Computed values

SiSe$_{2}$ (silicon diselenide) (P$\bar{3}$m1) / MACE-MPA-0+D3(BJ) (machine-learned potential) / mean atomic volume 20.7 A^3/atom; vs lab value: SiSe2 (Ibam): volume 28.25 Å³/atom (diffraction)
PtZnPb$_{2}$O$_{6}$ (R3), ordered, space group R3, 68% unlike pairs / DFT-PBEsol / mean atomic volume 12.6 A^3/atom
Hf2PtS6 (R-3), at 2 GPa / r2SCAN+D3(BJ) / mean atomic volume 20.2 A^3/atom
ordered Ga$_{0.4}$Al$_{0.6}$N (C2/m) / DFT-PBEsol / mean atomic volume 8.8 A^3/atom
Ti5Te4 (I4/m) / DFT-PBEsol / mean atomic volume 23.1 A^3/atom; vs lab value: volume 21.65 Å³/atom (diffraction)
Co2AlSi2 (P-3m1), -1% biaxial strain in the (0001) plane / DFT (r2SCAN) / mean atomic volume 11.8 A^3/atom
KTlBa$_{2}$Br$_{6}$ (R3) / PET-OMAD-S (machine-learned potential) / mean atomic volume 41.1 A^3/atom
RuCo$_{8}$ (I4/mmm) / DFT-PBEsol / mean atomic volume 10.7 A^3/atom
TaWMoN$_{3}$ (R3), under uniaxial strain of +0.75% in the [0001] direction / MACE-MPA-0 (machine-learned potential) / mean atomic volume 10.4 A^3/atom
RuIrCu$_{3}$Al$_{5}$ (Cm) / SevenNet-0 (machine-learned potential) / mean atomic volume 14.6 A^3/atom
W$_{2}$CoAl$_{3}$ (R$\bar{3}$m), biaxially strained by -3% in the (0001) plane / EAM (force field) (remark: doubtful: it relaxed to a cell whose proportions differ from the given one's by over 8%) / mean atomic volume 14.8 A^3/atom
TaNi$_{2}$Al$_{5}$ (I4/mmm) / DFT (r2SCAN) / mean atomic volume 13.7 A^3/atom